When the (110) surface plane of trivanadium heptoxide (V3O7) (#139) is calculated with DFT-r2SCAN, the work function is 5.50 eV.

When the (110) surface plane of Cs2SbBrCl5 (#141) is calculated with DFT-r2SCAN, the work function is 5.41 eV.

We ran DFT-r2SCAN on the (111) surface plane of NbV5C3 (#12) and found that its work function is 4.25 eV.

When the (11-21) surface plane of Ni3Ga2As (#187) (no spin) is calculated with DFT-r2SCAN, the work function is 4.67 eV.

We ran DFT-r2SCAN on the (221) surface plane of trimanganese silicide (Mn3Si) (#223) and found that its work function is 4.16 eV.

When the (310) surface of Fe3PtN (Pm-3m) is calculated with DFT-r2SCAN, the work function is 4.24 eV.

When the (332) surface plane of FeCr3O8 (#65) is calculated with DFT-r2SCAN, the work function is 6.64 eV.

We ran DFT-r2SCAN on the (012) surface plane of MnFe2Pd (#71) and found that its work function is 3.82 eV.

When the (121) surface plane of MoMn2B4 (#71) is calculated with DFT-r2SCAN, the work function is 4.75 eV.

When the (01-12) surface plane of PtGaAl (#166) is calculated with DFT-r2SCAN, the work function is 4.24 eV.

When the (211) surface plane of ZrTa3Mn4 (#229) (no spin) is calculated with DFT-r2SCAN, the work function is 4.06 eV.

When the (116) surface plane of MnCu2 (#139) is calculated with DFT-r2SCAN, the work function is 4.29 eV.

When the (11-20) surface plane of V2Mn3Ga (#164) is calculated with DFT-r2SCAN, the work function is 4.55 eV.

When the (110) surface plane of Ti4CrFeC4H2 (#99) is calculated with DFT-PBEsol, the work function is 4.45 eV.

When the (013) surface plane of Sm2CrNiSi4 (#59) is calculated with DFT-r2SCAN, the work function is 4.37 eV.

When the (01-13) surface plane of SnSb4Se4 (#164) is calculated with r2SCAN+rVV10, the work function is 4.41 eV.

We ran DFT-r2SCAN on the (01-11) surface plane of CoNi2 (#164) and found that its work function is 4.96 eV.

We ran DFT-r2SCAN on the (110) surface plane of MoSi (#129) and found that its work function is 4.50 eV.

When the (110) surface plane of antiperovskite MgCo3C (#221) is calculated with DFT-PBEsol, the work function is 4.38 eV.

We ran r2SCAN+U on the (11-20) surface plane of FeSiP3O11 (#167) and found that its work function is 8.03 eV.

We ran DFT-r2SCAN on the (0001) surface plane of MnFeGe (#164) and found that its work function is 3.68 eV.

We ran DFT-r2SCAN on the (100) surface plane of CuCoSe2 (#111) and found that its work function is 4.51 eV.

We ran r2SCAN+rVV10 on the (010) surface plane of AgPSe (#62) and found that its work function is 5.21 eV.

When the (112) surface plane of Fe5Si3 (#140) is calculated with DFT-r2SCAN, the work function is 4.55 eV.

When the (112) surface plane of Mn2Ni4Al3 (#139) is calculated with DFT-r2SCAN, the work function is 4.41 eV.

When the (100) surface plane of VRhGe (#62) is calculated with DFT-r2SCAN, the work function is 3.99 eV.

We ran r2SCAN+rVV10 on the (101) surface plane of CaSbAs2 (#2) and found that its work function is 4.71 eV.

We ran DFT-r2SCAN on the (100) surface plane of Ti4Co2Pd3Sn4 (#137) and found that its work function is 4.33 eV.

When the (103) surface plane of Ba122 (BaFe2As2) (#139) is calculated with DFT-r2SCAN, the work function is 3.55 eV. As measured, BaFe2As2 (122-type iron arsenide, I4/mmm) has a work function of 1.8 eV ((001) face, photoemission spectroscopy).

We ran DFT-r2SCAN on the (311) surface plane of ScPdBe2 (#225) and found that its work function is 3.75 eV.

We ran DFT-r2SCAN on the (001) surface plane of Ti2Nb7S14 (#63) and found that its work function is 3.55 eV.

When the (051) surface plane of Au3Ga4Al2 (#71) is calculated with DFT-r2SCAN, the work function is 4.47 eV.